| crystal | symmetry | method | volume [Å³/atom] | experiment |
|---|---|---|---|---|
| 3R-copper indium oxide | - | r²SCAN | 13.7 | volume 13.60 Å³/atom (diffraction) |
| BaLa2O4 | Fd-3m | HSE | 20.5 | - |
| Bi2OSe2 | P4/nmm, No. 129 | rev-vdW-DF2 | 24.3 | - |
| EuGe2-type calcium disilicide | - | r²SCAN | 21.4 | volume 22.25 Å³/atom (diffraction) |
| Sc4CoPd3 | P4/mmm, No. 123 | r²SCAN | 17.3 | - |
| Pd7Cu | Fm-3m, No. 225 | r²SCAN | 14.6 | - |
| LaTcN3 | C2/c | r²SCAN | 16.1 | - |
| Pd5Hg2In | I4/mmm, No. 139 | r²SCAN | 16.7 | - |
| rutile-type tantalum dioxide | - | r²SCAN | 11.7 | TaO2 (I41/a): volume 11.31 Å³/atom (diffraction) |
| Sr6N3ClF2 | P-3m1 | r²SCAN | 20.2 | - |
| Co3H | P6_3/mmc, No. 194 | r²SCAN | 8.4 | - |
| HgIn4Te3 | P2/c, No. 13 | r2SCAN+rVV10 | 29.2 | - |
| Ti6ON5 | C2/m | r²SCAN | 9.6 | - |
| Tb2PbTe | I4_1/amd, No. 141 | HSE | 30.4 | - |
| HgZn2S3 | Fdd2, No. 43 | r2SCAN+rVV10 | 21.2 | - |
| In2GeSe | I-42d, No. 122 | HSE | 29.7 | - |
| Zr5Sn3O | P6_3/mcm, No. 193 | r²SCAN | 19.8 | - |
| MnPt6Cu | Fm-3m | r²SCAN | 14.7 | - |
| InSe2 | P2_1/c, No. 14 | r2SCAN+rVV10 | 25.9 | - |
| Y2CuAu | P2_1/m, No. 11 | r²SCAN | 22.7 | - |
| IrGa4Al | I4/mcm, No. 140 | r²SCAN | 16.6 | - |
| palmierite-type barium orthovanadate | - | r2SCAN+rVV10 | 15.7 | volume 15.88 Å³/atom (diffraction) |
| CaPr2 | I4/mmm, No. 139 | r²SCAN | 38.4 | - |
| cadmium sulphide | P6_3mc, No. 186 | r²SCAN | 25.3 | CdS (F-43m): volume 24.81 Å³/atom (diffraction) |
| Sc3CoC4 | Immm, No. 71 | r²SCAN | 11.1 | volume 11.11 Å³/atom (293 K, diffraction) |
| EuLu2O4 | Pnma, No. 62 | r²SCAN | 13.8 | - |
| 1T-hafnium diselenide | P-3m1, No. 164 | r²SCAN | 26.4 | - |
| Ca3SnTe4 | R-3m | r2SCAN+rVV10 | 32.1 | - |
| SnGe | F-43m | r2SCAN+rVV10 | 28.4 | - |
| Pd8Se | I4/mmm | r²SCAN | 15.2 | - |
| NiPdGe2 | P2_1/m, No. 11 | r²SCAN | 14.7 | - |
| In2HfS3 | P2_1/m, No. 11 | r²SCAN | 25.4 | - |